First-principles data

crystal; symmetry; case; functional; remark; result; measured
CsGaSe2; C2/c, no. 15; As(Se), 1 in every 16 substituted; HSE06; -; "a-axis length 7.923 Å; unit cell dimension b 12.78 Å; unit-cell edge length c 6.209 Å; mean dopant-site bond length (CN = 2) 2.458 Å; volumetric strain based on volume per atom 0.253 %"; -
Ga3Al2N4P; Cm, no. 8; neutral Al(Ga) (site 1 of 3), simulation box of 30 atoms; HSE06; -; "calculated maximum gap around the Fermi energy 1.287 eV; calculated energy gap between occupied and unoccupied states 1.287 eV"; -
K4TlInCl6; C2/m, no. 12; -; r2SCAN+SOC; -; E_form -1.82 eV atom⁻¹; -
FrHPo; Amm2, no. 38; -; HISS; -; atomic volume 38.6 A^3/atom; -
SrMg5; P6/mmm, no. 191; Ca(Sr), 1 in every 12 substituted; TM; -; near-Fermi-level density of states (DOS, window half-width ≈ 0.4 eV) 0.585 states/eV per atom; -
MgAgZn2; I4/mmm, no. 139; Au(Zn), 1 in every 16 substituted; r2SCAN; -; ΔE_sub -0.93 eV; -
MgYPt4Al2 (11-20); R-3m, no. 166; thickness t = 8.6 Å; HSE06; doubtful: it includes the strain energy of another functional's geometry; surface energy γ 1.47 J/m2; -
SrMg2Pd; Cmcm; Ba substituting for Sr, 1 in 8; rev-vdW-DF2; -; near-Fermi-level density of states (DOS, window half-width ≈ 0.4 eV) 0.536 states/eV per atom; -
Sc3Pd2Al4; P-6, no. 174; -; r2SCAN; -; E_form -0.79 eV atom⁻¹; -
Ca5MgS6 (010); C2/m, no. 12; thickness t = 11.8 Å; HSE06; -; calculated E_gap 3.37 eV; -
In3Te4; P-43m, no. 215; -; PBEsol; -; near-Fermi-level density of states (DOS, window half-width ≈ 0.4 eV) 0.468 states/eV per atom; -
ScAg2Zn; Cmcm; (010) surface, 10.2 Å film; PBEsol; -; near-Fermi-level density of states (DOS, window half-width ≈ 0.2 eV) 0.507 states/eV per atom; -
MnCN2; R-3m, no. 166; As(N), 1 in every 16 substituted; HSE06; -; "calculated maximum gap around the Fermi energy 2.506 eV; calculated energy gap between occupied and unoccupied states 2.506 eV; total spin magnetic moment of the cell 0.000 μB; maximum site-projected spin moment 4.460 μB"; undoped MnCN2 (R-3m): band gap 3.4 eV (powder, 295 K, N K-edge X-ray emission and absorption)
InAlPAs; P1; neutral P vacancy (next to 3 Al and 1 In), 32-atom cell; DD-r2SCANH; -; "calculated energy gap between occupied and unoccupied states 0.728 eV; total spin magnetic moment of the cell 1 μB; maximum site-projected spin moment 0.118 μB"; -
Fe6Co; I4/mmm, no. 139; -; PET-OMat-S (machine-learned potential); -; E_form -0.02 eV atom⁻¹; -
MnRu4Ir; Pm; -; r2SCAN; -; magnetic moment 0.31 μB/atom; -
TiRhCu2; P4/mmm, no. 123; -; r2SCAN; -; near-Fermi-level density of states (DOS, window half-width ≈ 0.4 eV) 0.860 states/eV per atom; -
CuAsO2; P-1; sheet, 3 layers; r2SCAN+D3(BJ); -; calculated minimum vertical band gap 1.550 eV; -
Sr2Pd4CuGe3; P-4m2; neutral Pd vacancy (site 2 of 3), 30-atom cell, from the pure elements; r2SCAN; -; formation enthalpy 1.56 eV; -
Mn6Co5Ni (001); Immm, no. 71; thickness t = 18.0 Å; HISS; doubtful: it includes the strain energy of another functional's geometry; surface energy γ 0.21 J/m2; -
Sn4SeS4; I4/m, no. 87; -; MACE-MPA-0 (machine-learned potential); -; E_form -0.38 eV atom⁻¹; -
Nb2Te3 (010); P2_1/m, no. 11; thickness t = 8.9 Å; HISS; doubtful: it includes the strain energy of another functional's geometry; surface energy γ 0.72 J/m2; -
Ag2CuAl2 (010); Imm2, no. 44; thickness t = 5.6 Å; HSE06; -; calculated E_gap 0.00 eV; -
Y5Sc4Rh4 (101); I4/m, no. 87; thickness t = 7.8 Å; PBEsol; -; surface energy γ 1.10 J/m2; -